Crystal & Space group & System & Functional & Remark & Result & expt. \\
\hline
Ni$_2$PdMn & #160 & - & MACE-MPA-0 (machine-learned potential) & not the ground state & C$_{44}$ 65.59 GPa; Poisson's ratio (Voigt–Reuss–Hill average) 0.301; longitudinal sound velocity v$_l$ (polycrystalline) 4.941 km/s; polycrystalline transverse sound velocity 2.636 km/s; elastic Debye temperature θ$_D$ 373.8 K & - \\
Ga4NPAs2 & Pmm2 & - & GFN1-xTB (tight binding) & doubtful: it relaxed to a cell whose proportions differ from the given one's by over 8% & average volume per atom 26.3 Å3/atom & - \\
cubic HfO$_2$ & - & - & PBE+SOC & - & computed E$_g$ 3.75 eV & HfO2 (phase not stated): band gap 5.55 eV \\
Nb$_2$TaPO$_{10}$ & #99 & - & SevenNet-l3i5 (machine-learned potential) & - & average volume per atom 17.1 Å3/atom & - \\
HfZrO4 & Pc & - & PBE0@PBE & - & computed minimum direct band gap 6.486 eV & - \\
AlScLa$_2$O$_6$ & #148 & biaxially strained by -0.8% in the (0001) plane & SevenNet-0 (machine-learned potential) & - & E$_{strained}$ − E$_{unstrained}$ 1.630 meV atom⁻¹; average of the two in-plane principal stresses (tension taken as positive) -2.658 GPa & - \\
WMoO6 & P4cc & +2% biaxial strain in the (110) plane, other dimensions held & PBEsol & - & E$_{strained}$ − E$_{unstrained}$ 7.856 meV atom⁻¹; average of the two in-plane principal stresses (tension taken as positive) 4.363 GPa & - \\
MnTiBa$_2$O$_6$ & #225 & - & HSE06 & not the ground state & largest atomic spin magnetic moment 2.903 μB & - \\
SnGeO4 & P2/c & - & r2SCAN & - & lowest zone-centre optic mode frequency (negative when imaginary) 155.2 cm⁻¹; average high-frequency dielectric constant 4.190; n$_∞$ (orientational average) 2.047 & - \\
Si$_2$GeSn & #160 & uniaxially strained by -0.5% along [0001] & PBE & - & average volume per atom 24.8 Å3/atom & - \\
SrAl2HfO6 & Imm2 & - & PBEsol & - & average volume per atom 10.3 Å3/atom & - \\
MoWS2Se2 & P-6m2 & - & PBE+D3(BJ) & - & harmonic mean of the directional hole effective masses 0.750 m0 & - \\
ZrS$_2$ & #164 & - & r²SCAN+rVV10 & - & average volume per atom 22.8 Å3/atom & - \\
alpha-SnO & P4/nmm & +2% biaxial strain in the (001) plane & PW91 & - & computed E$_g$ 0.28 eV & unstrained SnO (P4/nmm): band gap 0.7 eV (indirect, optical absorption) \\
ReInBa$_2$O$_6$ & #225 & - & PBE & - & formation energy per atom -2.10 eV atom⁻¹ & - \\
CAsH$_6$F & - & atomically thin sheet & r2SCAN & doubtful & electron affinity 1.97 eV & - \\
CoNi3 & Cmmm & +2% biaxial strain in the (001) plane, other dimensions held & PBEsol & - & density of electronic states g(E) within roughly 0.2 eV on either side of the Fermi level 1.397 states/eV per atom; ⟨v$_F$⟩ 2.478 10⁵ m/s; spin polarization around the Fermi energy -77.75 %; largest atomic spin magnetic moment 1.801 μB; E$_{strained}$ − E$_{unstrained}$ 12.74 meV atom⁻¹; average of the two in-plane principal stresses (tension taken as positive) 9.990 GPa & unstrained CoNi3 (alloy, Fm-3m): ordered moment 1.9 μB (for Co, neutron diffuse scattering) \\
NbTaNa$_2$O$_6$ & #146 & - & PBE & - & bulk elastic modulus 115 GPa & - \\
NaPb2LaTi4O12 & P-42m & - & PBE & - & a-axis lattice constant 5.539 Å; lattice constant c 7.921 Å; density 6.559 g/cm^3; avg. NN distance r$_{NN}$ 2.098 Å & - \\
hexagonal La$_2$O$_2$S & #164 & (10$\bar{1}$0) in-plane biaxial strain of +2.4%, no out-of-plane cell relaxation & PBEsol & - & avg. NN distance r$_{NN}$ 2.545 Å; distance from sulfur to the closest atom in its first coordination shell 3.052 Å; maximum first-shell S–neighbour separation r$_{max}$ 3.085 Å & - \\
Sb$_4$NBr & #156 & keeping the Sb$_4$NI lattice & rev-vdW-DF2 & - & density of electronic states g(E) within roughly 0.4 eV on either side of the Fermi level 0.401 states/eV per atom & - \\
La$_2$MgSiO$_6$ & #123 & - & LAK & - & computed E$_g$ 3.81 eV & - \\
paraelectric NbLiO$_3$ & - & biaxially strained by -3% in the (0001) plane & PBEsol & - & perpendicular strain ε$_⊥$ along the (0001) normal 2.459 % & - \\
CoFeC$_2$O$_6$ & #2 & - & PBE+U & - & formation energy per atom -1.74 eV atom⁻¹ & - \\
Fe2PtNi9 & Cmmm & - & TPSS & doubtful: it includes the strain energy of another functional's geometry & formation energy per atom -0.06 eV atom⁻¹ & - \\
demicheleite-(Br) (BiSBr) & - & - & PBE0@PBE & - & computed minimum direct band gap 3.418 eV & BiSBr (Pnma): smallest direct gap 2.03 eV (film, photothermal deflection spectroscopy) \\
Nb2O5 & I4/mmm & - & AM05 & - & average volume per atom 18.9 Å3/atom & Nb2O5 (C2/c): volume 11.91 Å³/atom (diffraction) \\
KRbY2Cd2As4 & Cm & +1.5% biaxial strain in the (001) plane & PBEsol & - & maximum first-shell Rb–neighbour separation r$_{max}$ 4.277 Å; perpendicular strain ε$_⊥$ along the (001) normal -1.156 % & - \\
Sb2Se2Te & R-3m & -1.5% uniaxial strain along [1-100] & HSE06@PBE & - & computed E$_g$ 0.43 eV & - \\
HfN & #194 & at 5 GPa & PBEsol & - & average volume per atom 11.1 Å3/atom & HfN (Fm-3m) at ambient pressure: volume 11.53 Å³/atom (diffraction) \\
CdTeMoO$_6$ & #113 & - & rev-vdW-DF2 & - & average volume per atom 14.1 Å3/atom & volume 14.05 Å³/atom (diffraction) \\
Sn3GeO8 & Immm & +1.5% shear strain between [010] and [100] & rigid-ion Morse (force field) & - & E$_{strained}$ − E$_{unstrained}$ 1.254 meV atom⁻¹; shearing stress 2.368 GPa & - \\